Simulation summary

Compound  Symmetry  System  Theory  Remark  Result  lab value
AgPd2Sr2  C2/m  -  r²SCAN+rVV10  -  cell volume per atom 24 Å3/atom  -
Sc6TeSe12  R-3  -  SOGGA  -  heat of formation -1.2 eV per atom  -
Mo3Sb  Pm-3n  -  SG4  -  cell volume per atom 16 Å3/atom  -
NbAsS  Immm  under uniaxial strain of +3% in the [001] direction  GGA-PBEsol  -  maximum first-shell bond length around sulfur 2.645 Å; avg. transverse strain εT -0.969 %  -
Sn2Pb2CGe3  Pmm2  -  r²SCAN  -  density of electronic states g(E) within roughly 0.2 eV on either side of the Fermi level 0.170 states/eV per atom; Voigt–Reuss–Hill shear modulus 28.58 GPa; Young's modulus (Voigt–Reuss–Hill average) 73.31 GPa; isotropic Poisson ratio (VRH) 0.283; aggregate compressional wave velocity VP 3.710 km s⁻¹; transverse acoustic velocity vT in polycrystalline form 2.042 km s⁻¹  -
CuSn2  C2/m  -  mBEEF  -  cell volume per atom 20 Å3/atom  -
Hg3Cd2S3Se2  Imm2  (001)-plane biaxial strain: +1.2%  r²SCAN  -  E(ε) − E(0) 0.971 meV atom⁻¹; average in-plane normal stress (+ tensile, − compressive) 0.474 GPa  -
Fe8Co2AlSn  I4/mmm  -  r²SCAN  -  net magnetization 2.0 Bohr magnetons per atom  -
IrSbP  P21/c  -  GGA-PBEsol  -  electron effective mass 0.49 m_0  -
FeMo2Mn  F-43m  -  r²SCAN  -  net magnetization 1.0 Bohr magnetons per atom  -
NiPt3Mo2  P-6m2  -  PET-OMat-S (machine-learned potential)  -  C44 83.36 GPa; isotropic Poisson ratio (VRH) 0.370; aggregate compressional wave velocity VP 4.477 km s⁻¹; transverse acoustic velocity vT in polycrystalline form 2.031 km s⁻¹; θD from the mean sound velocity 277.3 K  -
Cu2AuNi  R3m  -  PET-OMat-S (machine-learned potential)  -  softest optical mode frequency at q = 0 (negative if unstable) 60.70 cm-1  -
In4AlAs4Sb  R3m  -  N12  -  cell volume per atom 28 Å3/atom  -
AlIn2P2As  I-4m2  +1.6% biaxial (001) strain at constant perpendicular cell length  DFT-LDA  -  theoretical min. direct gap 0.801 eV  -
Zn2Au2SrMg  P-3m1  -  r²SCAN  -  c-axis resistivity scaling figure of merit (ρ0λ) 26.44 10⁻¹⁶ Ω m²  -
TaNS  R-3m  -  r²SCAN+D3(BJ)  -  a-axis length 3.435 Å; unit-cell parameter c 27.15 Å; density ρ 8.152 g/cm^3; average distance from each atom to its closest neighbor 2.231 Å  -
CH4  I-43m  under 0.5 GPa  HSE06+D3  doubtful: two programs disagree under rVV10  a-axis length 4.399 Å; volumetric change -9.412 %  -
L21 InAg2Y  -  -  SevenNet-l3i5 (machine-learned potential)  -  cell volume per atom 22 Å3/atom  volume 20.66 Å³/atom (diffraction)
ZrW2HfSi4  Pm  -  r²SCAN  -  heat of formation -0.4 eV per atom  -
Al2GaB2P5  R3m  -  mTASK  -  theoretical band gap Eg 1.6 eV  -
GaAlIn2Te4  I-42m  -  r²SCAN  -  heat of formation -0.4 eV per atom  -
HfSn2SiO6  R3  (0001)-plane biaxial strain: -1%  G0W0+BSE  doubtful: the k-points may have missed a band edge, or a crossing of bands  Eb (lowest direct exciton) 0.501 eV  -
TiZrGe  P4/nmm  -  PBEsol+DMFT  -  highest long-lived on-site d-electron moment in the paramagnetic (PM) phase 0.316 μ_B; max. instantaneous d moment 1.661 μ_B; mass enhancement m*/m 1.258  -
calcium titanate-type Al2MgO4  -  under uniaxial strain of +0.5% in the [001] direction  r²SCAN  -  cell volume per atom 9 Å3/atom  unstrained Al2MgO4 (Fd-3m): volume 9.45 Å³/atom (diffraction)
Ta2VB2  P4/mbm  -  GGA-PBEsol  -  density of electronic states g(E) within roughly 0.2 eV on either side of the Fermi level 0.319 states/eV per atom; Voigt–Reuss–Hill shear modulus 209.5 GPa; Young's modulus (Voigt–Reuss–Hill average) 503.2 GPa; C11 553.3 GPa; C12 131.0 GPa; C13 160.7 GPa  -
NiS  Fm-3m  -  GGA-PBEsol  -  density of electronic states g(E) within roughly 0.4 eV on either side of the Fermi level 0.691 states/eV per atom; ω_max(Γ) of the simulation cell 300.2 cm-1  -
CaPdTe  F-43m  -  PET-OMat-S (machine-learned potential)  -  cell volume per atom 25 Å3/atom  -
Mg3HgSeTe3  P3m1  -  HSE  -  heat of formation -0.9 eV per atom  -
Zn2HgCdTe4  P-42m  -  PET-MAD-S 1.6 (machine-learned potential)  -  cell volume per atom 32 Å3/atom  -
Cu3TaS2Te2  Cmm2  -  GGA-PBEsol  -  cell volume per atom 23 Å3/atom  -
NbAlO4  P2/c  (100)-plane biaxial strain: -2%  GW (G0W0@PBEsol)  -  theoretical min. direct gap 5.106 eV  -
NbTaSrBaO7  P1  -  GGA-PBEsol  doubtful: it relaxed to a cell whose proportions differ from the given one's by over 8%  aggregate compressional wave velocity VP 4.609 km s⁻¹; transverse acoustic velocity vT in polycrystalline form 1.992 km s⁻¹; θD from the mean sound velocity 253.1 K  -